First-principles data

| Formula | Symmetry | Case | Theory | Remark | V/N [Å³ per atom] | experimental value |
|---|---|---|---|---|---|---|
| barium zirconate | No. 140 | biaxially strained by -3% in the (001) plane | PET-OMat-S+D3(BJ) (machine-learned potential) | - | 14 | unstrained BaZrO3 (Pm-3m): volume = 14.73 Å³/atom (diffraction) |
| Rh2SnPb3 | No. 224 | - | DFT (r2SCAN) | - | 23 | - |
| CaZnTeO5 | No. 15 | - | DFT (r2SCAN) | - | 13 | - |
| ZrNi2P2 | No. 139 | biaxially strained by -0.5% in the (100) plane | CHGNet 0.3.0 (machine-learned potential) | - | 13 | - |
| Ba2IrO4 | No. 139 | - | DFT (LDA) | - | 15 | - |
| TiRh4Zn2Mg | No. 123 | - | DFT (PBEsol) | - | 14 | - |
| In2GaP3 | No. 119 | at 1 GPa | DFT (r2SCAN) | - | 24 | - |
| LaYTl2S4 | P2/m | - | MS1 | - | 28 | - |
| Sr2Ru4Ge2AsP | No. 38 | - | r2SCAN+SOC | - | 19 | - |
| Cs2TaOBr3Cl2 | No. 42 | - | DFT (PBEsol) | - | 32 | - |
| TiAl3-type TaNi3 | - | - | DFT (LDA) | - | 12 | volume = 12.26 Å³/atom (diffraction) |
| BaIrSiO6 | No. 149 | uniaxial strain ε = -2% along [11-20] | SevenNet-l3i5 (machine-learned potential) | - | 14 | - |
| VH4O2BrCl | Cm | - | SevenNet-0 (machine-learned potential) | not the ground state; doubtful: it relaxed to a cell whose proportions differ from the given one's by over 8% | 14 | - |
| Ga3Al2As4Sb | No. 160 | - | PET-OMat-S+D3(BJ) (machine-learned potential) | - | 24 | - |
| zircon-type lutetium phosphate | - | - | DFT (r2SCAN) | - | 11 | volume = 11.45 Å³/atom (diffraction) |
| HfScZn2 | No. 225 | - | DFT (r2SCAN) | - | 18 | - |
| IrPdGe | No. 189 | - | hybrid DFT (HSE06) | - | 15 | - |
| layered LiMoO2 | No. 166 | at 6 GPa | DFT (LDA) | - | 8 | - |
| Mg4PdTl | I422 | - | rMS-RPBEl | - | 22 | - |
| Ru2Cu | No. 194 | - | AM05 | - | 13 | - |
| Cd4SSeTe2 | R3m | -0.5% biaxial strain in the (0001) plane | DFT (r2SCAN) | - | 31 | - |
| Na2MgCdAs2 | No. 115 | - | BEEF-vdW | - | 24 | - |
| MgCd2ZnSe4 | No. 8 | - | r2SCAN+D3(BJ) | - | 26 | - |
| SrPbZnO2ICl | No. 8 | - | MACE-MPA-0 (machine-learned potential) | - | 24 | - |
| LaAlS2 | Pmn21 | - | PET-OMat-S (machine-learned potential) | - | 22 | - |
| Re2GaC | No. 160 | - | SevenNet-0 (machine-learned potential) | doubtful: it relaxed to a cell whose proportions differ from the given one's by over 8% | 13 | - |
| Ge6S5Se | No. 12 | - | DFT (r2SCAN) | - | 20 | - |
| Be2ZnCdSe4 | I-4 | - | DFT (r2SCAN) | - | 21 | - |
| V5Mo | No. 12 | - | HISS | doubtful: it relaxed to a cell whose proportions differ from the given one's by over 8% | 13 | - |
| NaGaAs | No. 12 | at 3 GPa | HSE12 | - | 22 | - |
| HfSnSe4 | No. 12 | - | rVV10 | - | 27 | - |
| Pd7Ir | Fm-3m | - | DFT (r2SCAN) | - | 15 | - |